Calculated properties

InTaS2 (space group #194) by r²SCAN+rVV10 => In 5s electron count per atom (filled states) 1.5, indium 5s band centre (filled states only, Fermi level at zero) -4.24 eV, In 5p electron count per atom (filled states) 1.3, Ta 5d electron count per atom (filled states) 4.0, S 3p electron count per atom (filled states) 4.5, sulfur 3p band centre (filled states only, Fermi level at zero) -4.05 eV
Ti2VSe4 (space group #12) by r2SCAN meta-GGA => EFG tensor eigenvalue V_zz for Ti 3.32 ×10²¹ V/m², Ti quadrupolar asymmetry parameter η_Q 0.98, magnitude of the Ti quadrupole coupling constant 19.8 MHz, position of the highest-frequency peak in the titanium NQR spectrum 3.81 MHz, EFG tensor eigenvalue V_zz for V -0.56 ×10²¹ V/m², V quadrupolar asymmetry parameter η_Q 0.21
cesium lanthanum double tungstate (space group #15) by HSE06 hybrid DFT => calculated band gap 5.3 eV
Ca2BiMnO6 (space group #36) by r²SCAN+U => O 2p electron count per atom (filled states) 5.0, normalized first moment of the occupied O 2p projected density of states about the VBM -2.88 eV
Sr2Pd7ZnP3 (space group #119) by r2SCAN meta-GGA => ρλ along the worst axis 185 ×10⁻¹⁶ Ω m²
TaNi5Pt6 (space group #65) by r2SCAN meta-GGA => Ta 5d electron count per atom (filled states) 3.9, tantalum 5d band centre (filled states only, Fermi level at zero) -4.01 eV, Ni 3d electron count per atom (filled states) 8.8, nickel 3d band centre (filled states only, Fermi level at zero) -1.94 eV, Pt 5d electron count per atom (filled states) 9.0, platinum 5d band centre (filled states only, Fermi level at zero) -3.95 eV
Fe(IO3)3 (space group P63) by HSE06 hybrid DFT => calculated band gap 3.7 eV; vs observed: optical gap 2.1 eV (taken as an indirect gap, at an unstated temperature, by optical absorption)
SrCuAsSe3 (space group #11) by r²SCAN+SOC => bandgap (r2SCAN, SOC included) 0.08 eV
C12H18ClIrO (space group #2) by r²SCAN+rVV10 => energy offset between the first and second valence bands 0.02 eV
FeCoRhPt (space group I-4m2) by r2SCAN meta-GGA => Fe spin moment magnitude (with SOC) 3.32 μ_B, Co spin moment magnitude (with SOC) 2.24 μ_B, Rh spin moment magnitude (with SOC) 0.82 μ_B, Pt spin moment magnitude (with SOC) 0.42 μ_B, total spin magnetic moment with spin-orbit coupling 6.54 μB per formula unit
Na3Li2I3Br2 (space group #139) by r²SCAN+SOC => hole-band spin splitting 0.00 meV, spin-splitting parameter α of the valence band 0.00 eV Å, spin splitting of the conduction band 0.00 meV, k-linear conduction-band spin-splitting coefficient 0.00 eV Å
Cu3AuS2 (space group #1) by r2SCAN meta-GGA => elastic stiffness C24 7.0 GPa, elastic stiffness C25 -4.7 GPa, elastic stiffness C26 -14.3 GPa, elastic stiffness C34 5.0 GPa, elastic stiffness C35 2.8 GPa, elastic stiffness C36 -10.1 GPa